Computed values

Ge$_{13}$C$_{3}$ [R3m]
functional: PET-MAD-S 1.6 (machine-learned potential)
volume: 18.5 Å³/atom

Al$_{4}$NAs$_{3}$ [Pmm2]
functional: DFT (r2SCAN)
remark: doubtful: the result may have an error that comes from the set-up or the analysis
mean distance from the Al site to its first shell of neighbours: 2.209 Å

Hg$_{4}$SSe$_{2}$Te [P4mm]
functional: DFT (r2SCAN)
volume: 24.5 Å³/atom

V5Tl [Cmmm]
functional: DFT (PBEsol)
remark: without LO-TO splitting
highest zone-center phonon: 316 cm-1

Si$_{5}$Ge$_{6}$C [Pm], pressurized to 6 GPa
functional: hybrid DFT (HSE06)
density of states within about 0.4 eV of the Fermi level: 0.030 states/eV per atom

C12H4Cl4S4 [P21/c], at 3 GPa
functional: r2SCAN+D3(BJ)
volume: 12.7 Å³/atom
expt.: C12H4Cl4S4 (P21/c) at ambient pressure: volume = 14.94 Å³/atom (123 K, diffraction)

NaAg$_{6}$Sn$_{2}$ [P4/mmm]
functional: DFT (PBEsol)
density of states within about 0.2 eV of the Fermi level: 0.374 states/eV per atom
shear modulus (Hill average): 15.02 GPa
Young's modulus (Hill average): 41.55 GPa
elastic constant C11: 68.88 GPa
elastic constant C12: 54.07 GPa
elastic constant C13: 54.08 GPa

pyrochlore Bi$_{2}$Sn$_{2}$O$_{7}$, +2% biaxial strain in (110), no Poisson relaxation
functional: HLE16
electron effective mass: 3.34 m_e

C$_{2}$I$_{6}$Se [P2$_{1}$/m], pressurized to 3 GPa
functional: r2SCAN+D3(BJ)
volume: 31.5 Å³/atom

TaNbCo$_{2}$Al$_{4}$ [P$\bar{4}$m2]
functional: PET-OMat-S (machine-learned potential)
bulk modulus: 127 GPa

MgZnGaAl$_{2}$ [I4mm]
functional: hybrid DFT (HSE06)
remark: doubtful: it includes the strain energy of another functional's geometry
formation energy: -0.04 eV/atom

Pb$_{5}$S$_{2}$SeTe$_{2}$ [I4mm]
functional: GW (G0W0@r2SCAN)
calculated band gap: 0.98 eV

AgCu$_{2}$GaTe$_{4}$ [I$\bar{4}$2m]
functional: N12
volume: 27.2 Å³/atom

ErSb$_{2}$O$_{4}$Cl [P4/mmm]
functional: revPBE0
magnetic moment: 0.38 μB/atom

Y$_{2}$S$_{2}$Se [C2/m]
functional: MACE-MPA-0+D3(BJ) (machine-learned potential)
formation energy: -2.10 eV/atom

Al6N5As [R3], +1% biaxial strain in the (0001) plane
functional: DFT (r2SCAN)
calculated band gap: 2.62 eV

Sr$_{2}$SnBr$_{8}$ [C2/m]
functional: HLE17
onset of strong absorption (10 per μm): 2.767 eV
reflectance at 589 nm: 11.57 %
refractive index at 589 nm: 1.980
extinction coefficient at 589 nm: 0.275
refractive index at 193 nm: 2.416
extinction coefficient at 193 nm: 0.631

NbVI$_{6}$ [P$\bar{3}$1m]
functional: mBEEF
largest spin moment on one atom: 2.525 μB

V$_{8}$Pt [I4/mmm]
functional: DFT (r2SCAN)
bulk modulus: 212 GPa

C$_{2}$H$_{12}$F$_{6}$N$_{6}$Ti [C2/m]
functional: r2SCAN+D3(BJ)
volume: 9.4 Å³/atom

Mg$_{3}$Cd$_{3}$S$_{4}$Se$_{2}$ [P3m1], +3% biaxial strain in (0001), no Poisson relaxation
functional: hybrid DFT (HSE06)
calculated band gap: 2.27 eV

Ag$_{3}$Cu$_{3}$Ga$_{2}$ [Pmmm]
functional: DFT (r2SCAN)
formation energy: 0.04 eV/atom

Ga3B3As4Bi2 [P3m1]
functional: SevenNet-l3i5 (machine-learned potential)
volume: 20.7 Å³/atom

Fe3N8 [R-3m], spins up-up-down
functional: hybrid DFT (HSE06)
largest spin moment on one atom: 1.001 μB
energy relative to the parallel start: 44.04 meV per Fe atom